DFT results

ammonium dihydrogen arsenate in I4̄2d was studied in LDA (remark: of the electrons alone, at long wavelengths), where its n equals 1.63 and its optical anisotropy Δn equals 0.0999. Experimentally, it has a refractive index of 1.522 (at 589.3 nm, along c). Within r2SCAN, rhombohedral vanadium sesquioxide is found to have a second-order elastic constant C33 of 355 GPa, a second-order elastic constant C44 of 96.4 GPa and a second-order elastic constant C66 of 92.5 GPa. Experiment gives it a C33 of 336 GPa (high-temperature metallic phase, 273 K) and a C44 of 80 GPa (trigonal, single crystal, 293 K, ultrasonic). Na2Ti2Sb2O in I4/mmm was studied in PBE0, where its Debye temperature equals 334 K. In the lab, it shows a Debye temperature of 209 K (calorimetric, low-temperature heat capacity fit). Within HSE06+D3, wolframite InTaO4 in P2/c is found to have an atomic volume of 11.8 Å³/atom. Measurements on InTaO4 (P2/c) find a volume of 11.98 Å³/atom (diffraction). Within RPBE, manganese metasilicate in P2₁/c is found to have a Mn spin moment of 3.86 Bohr magnetons. CeIr₂ in Fd3̄m was studied in vdW-DF2, where its a-axis length equals 7.862 Å. In experiments on it, a = 7.571 Å (C15 Cu2Mg type). cubic strontium chloride was studied in PBE0, where its maximum Gamma-point phonon wavenumber with the LO-TO correction equals 225 1/cm and its LO phonon frequency at Γ equals 225 1/cm. Measurements on SrCl2 (Fm-3m) find a zone-centre LO phonon of 228 cm⁻¹ (fluorite, F1u mode, infrared). Within BEEF-vdW, Ti₂AlC MAX phase is found to have an atomic volume of 13.9 Å³/atom. GaF3 in R-3c was studied in optB86b-vdW, where its a-axis length equals 4.903 Å and its c equals 13.266 Å. Experiment gives it a = 5.012, c = 12.99 Å (293 K, diffraction). Within r²SCANh, Hg₇InS₆Cl₅ in P1̄ is found to have a calculated direct gap Eg^dir of 2.51 eV. calcite-type iron borate was studied in optB86b-vdW, where its a-axis length equals 4.640 Å and its c equals 14.416 Å. In experiments on it, a = 4.628, c = 14.488 Å (calcite type, 298 K, X-ray powder diffraction). EuOs4Sb12 in Im-3 was studied in LAK, where its Eu spin moment equals 6.94 Bohr magnetons and its Os spin moment equals 0.35 Bohr magnetons. Within HSE06, CsYHgSe₃ in Cmcm is found to have a calculated bandgap energy of 2.33 eV. Measurements on CsYHgSe3 (Cmcm) find a band gap of 2.54 eV (single crystal, (001) face, single-crystal optical absorption). monoclinic hafnium oxide was studied in revPBE, where its a-axis length equals 5.192 Å, its b-axis lattice constant equals 5.233 Å, its c equals 5.388 Å and its interaxial angle β equals 99.69 deg. When it is measured, a = 5.116, b = 5.172, c = 5.295 Å (on the paper's own axes). cubic perovskite strontium titanate was studied in r²SCAN0 (remark: without LO-TO splitting), where its maximum zone-center phonon frequency (no LO-TO splitting) equals 552 1/cm. When it is measured, the highest zone-centre phonon is 544 cm⁻¹ (cubic perovskite, single crystal, 300 K, infrared ellipsometry). Within vdW-DF-cx, rock-salt thulium arsenide is found to have an a-axis length of 5.671 Å. When TmAs (Fm-3m) is measured, a = 5.711 Å (diffraction). defect chalcopyrite CdIn2Te4 in I-4 was studied in r²SCAN+D4, where its ΔEf equals -0.49 eV per atom. Within B3LYP, EuZn₂P₂ in P3̄m1 is found to have an a-axis length of 4.147 Å and a c of 7.126 Å. Measurements on it find a = 4.087, c = 7.007 Å (300 K, powder XRD). tetragonal lead tungstate was studied in RPBE, where its atomic volume equals 16.5 Å³/atom. In experiments on it, the volume is 14.89 Å³/atom (diffraction). indium vanadate in Cmcm was studied in optB86b-vdW, where its atomic volume equals 13.6 Å³/atom. In the lab, it shows a volume of 13.53 Å³/atom (diffraction). Cs2CdGe3Se8 in P212121 was studied in r²SCANh, where its a-axis length equals 7.790 Å, its b-axis lattice constant equals 13.219 Å and its c equals 17.928 Å. Experimentally, it has a = 7.705, b = 12.682, c = 17.821 Å (293 K, diffraction, on the paper's own axes). Within optB86b-vdW, cubic perovskite europium titanate is found to have an atomic volume of 11.8 Å³/atom. In the lab, it shows a volume of 11.91 Å³/atom (diffraction). Th₂Se₅ in Pbcn was studied in OFR2, where its a-axis length equals 7.911 Å, its b-axis lattice constant equals 10.658 Å and its c equals 7.913 Å. Measurements on it find a = 7.922, b = 10.716, c = 7.938 Å (diffraction, on the paper's own axes). Within CAM-B3LYP, Cs₂Hg₃I₈ in Cm (structure relaxed with r2SCAN+rVV10) is found to have a calculated direct gap Eg^dir of 5.15 eV. delafossite CuInO2 in R-3m was studied in vdW-DF3-opt2, where its ΔEf equals -1.27 eV per atom. YAB (YAl3(BO3)4) in R32 was studied in r²SCAN+D4, Reuss's bound, as under hydrostatic pressure, where its bulk elastic modulus equals 199 GPa. Within MS2, InSb₂Se₄Br in C2/m is found to have an atomic volume of 28.0 Å³/atom. In the lab, it shows a volume of 27.35 Å³/atom (293 K, diffraction). Within r²SCAN+rVV10, zinc selenide is found to have a second-order elastic constant C33 of 92.2 GPa, a second-order elastic constant C44 of 41.5 GPa and a second-order elastic constant C66 of 41.5 GPa. Measurements on it find a C44 of 44.1 GPa (298 K). Within LAK, GdAl₂ in Fd3̄m is found to have a ΔEf of -0.54 eV per atom. Zr2InC MAX phase in P63/mmc was studied in r2SCAN, where its isotropic shear modulus equals 88.8 GPa, its isotropic Young's modulus equals 216 GPa, its effective isotropic Poisson ratio equals 0.216, its second-order elastic constant C11 equals 264 GPa, its second-order elastic constant C12 equals 66.0 GPa and its second-order elastic constant C13 equals 62.2 GPa. Within AM05, Reuss's bound, as under hydrostatic pressure, α-quartz-type gallium arsenate is found to have a bulk elastic modulus of 32 GPa. monoclinic double perovskite Sr₂InNbO₆ was studied in HSE06+D3, where its a-axis length equals 5.671 Å, its b-axis lattice constant equals 5.710 Å, its c equals 9.840 Å and its interaxial angle β equals 125.27 deg. Experiment gives Sr2InNbO6 (P21/c) a = 5.735, b = 5.742 Å (neutron powder diffraction, on the paper's own axes).